DFT results

- Sc2LaAlO6 (R3), at 9 GPa: GGA-PBE unit-cell edge length a 5.343 angstrom, c-axis length 14.11 angstrom, density 5.022 g/cm³, average nearest-neighbor distance 2.004 angstrom, minimum first-shell distance around Al 1.930 angstrom, d_max from Al to its first coordination shell 1.993 angstrom
- ordered WS0.25Se1.75 (P3m1): PBE+D3(BJ) unit-cell edge length a 3.264 angstrom, c-axis length 25.41 angstrom, density 9.350 g/cm³, average nearest-neighbor distance 2.515 angstrom
- Ti3Co3Ge2Si (P-6): GGA-PBEsol unit-cell edge length a 6.034 angstrom, c-axis length 3.724 angstrom, density 6.982 g/cm³, average nearest-neighbor distance 2.397 angstrom, minimum first-shell distance around Si 2.290 angstrom, d_max from Si to its first coordination shell 2.558 angstrom
- calcio-olivine (calcium orthosilicate): GGA-PBEsol unit-cell edge length a 11.20 angstrom, lattice constant b 6.727 angstrom, c-axis length 5.071 angstrom, density 2.995 g/cm³, average nearest-neighbor distance 1.833 angstrom, minimum pair distance r_min around Ca sites 2.281 angstrom [experiment: a = 11.214, b = 6.758, c = 5.076 Å (gamma orthorhombic, powder, Pnma setting, X-ray diffraction, on the paper's own axes), density = 2.97 g/cm³ (γ, 298 K)]
- Ca2TiPbO6 (P4/mmm): GGA-PBEsol unit-cell edge length a 4.036 angstrom, c-axis length 8.040 angstrom, density 5.468 g/cm³, average nearest-neighbor distance 2.111 angstrom
- trigonal platinum dibismuthide (P31m), -1.2% (0001) biaxial strain: GGA-PBE unit-cell edge length a 6.609 angstrom, c-axis length 6.399 angstrom, density 12.62 g/cm³, average nearest-neighbor distance 2.816 angstrom, minimum first-shell distance around Bi 2.776 angstrom, d_max from Bi to its first coordination shell 2.866 angstrom [experiment: unstrained PtBi2 (pyrite, Pa-3): density = 13.526 g/cm³ (298 K); unstrained PtBi2 (trigonal layered, noncentrosymmetric P31m): a = 6.571, c = 6.171 Å (single crystal, single-crystal X-ray diffraction)]
- Nb3VO8 (Cmmm): r²SCAN (remark: not the ground state) unit-cell edge length a 6.706 angstrom, lattice constant b 6.768 angstrom, c-axis length 6.066 angstrom, density 5.521 g/cm³, average nearest-neighbor distance 1.999 angstrom, minimum first-shell distance around O 1.984 angstrom
- W2MoO9 (Cmmm), -3% (100) biaxial strain: GGA-PBEsol unit-cell edge length a 7.455 angstrom, lattice constant b 12.38 angstrom, c-axis length 3.678 angstrom, density 5.943 g/cm³, average nearest-neighbor distance 1.862 angstrom, minimum first-shell distance around O 1.839 angstrom
- Ag2InAlO4 (P-1), ordered C2/m structure: GGA-PBE unit-cell edge length a 3.107 angstrom, lattice constant b 5.477 angstrom, c-axis length 6.495 angstrom, density 6.578 g/cm³, average nearest-neighbor distance 2.024 angstrom
- bismuth orthoniobate (Cmmm), at 8 GPa: GGA-PBEsol unit-cell edge length a 7.077 angstrom, lattice constant b 7.112 angstrom, c-axis length 3.182 angstrom, density 7.588 g/cm³, average nearest-neighbor distance 2.010 angstrom, minimum first-shell distance around O 1.911 angstrom [experiment: BiNbO4 (phase not stated) at ambient pressure: density = 7.297 g/cm³ (from XRD lattice parameters)]
- monoclinic trinickel tetraselenide, +4.5% (010) biaxial strain: GGA-PBE unit-cell edge length a 12.52 angstrom, lattice constant b 3.538 angstrom, c-axis length 6.489 angstrom, density 6.590 g/cm³, average nearest-neighbor distance 2.444 angstrom, minimum first-shell distance around Ni 2.396 angstrom [experiment: Ni3Se4 (C2/m): a = 12.15 Å (powder, diffraction, on the paper's own axes); unstrained Ni3Se4 (wilkmanite, C2/m): density = 6.88 g/cm³]
- Ta2WMo2 (C2/m), +0.5% (001) biaxial strain: GGA-PBEsol unit-cell edge length a 13.15 angstrom, lattice constant b 4.519 angstrom, c-axis length 2.769 angstrom, density 15.04 g/cm³, average nearest-neighbor distance 2.745 angstrom, minimum first-shell distance around Mo 2.740 angstrom
- PdNi7 (P2/m): GGA-PBEsol unit-cell edge length a 4.306 angstrom, lattice constant b 2.517 angstrom, c-axis length 8.246 angstrom, density 9.774 g/cm³, average nearest-neighbor distance 2.445 angstrom, angle β between the conventional lattice vectors a and c 100.5 degrees
- ordered Sn0.1Si0.4Ge0.5 (I-4), ε_[001] = -0.5%, uniaxial: r²SCAN unit-cell edge length a 8.941 angstrom, c-axis length 5.627 angstrom, density 4.387 g/cm³, average nearest-neighbor distance 2.421 angstrom, minimum first-shell distance around Si 2.397 angstrom, d_max from Si to its first coordination shell 2.419 angstrom
- Ti5Nb2N7 (C2/m), +1.5% (010) biaxial strain: GGA-PBE unit-cell edge length a 10.25 angstrom, lattice constant b 3.006 angstrom, c-axis length 9.261 angstrom, density 6.119 g/cm³, average nearest-neighbor distance 2.135 angstrom, minimum first-shell distance around N 2.111 angstrom
- Ba2ZrTaO6 (P4/mmm): GGA-PBE unit-cell edge length a 4.178 angstrom, c-axis length 8.387 angstrom, density 7.291 g/cm³, average nearest-neighbor distance 2.246 angstrom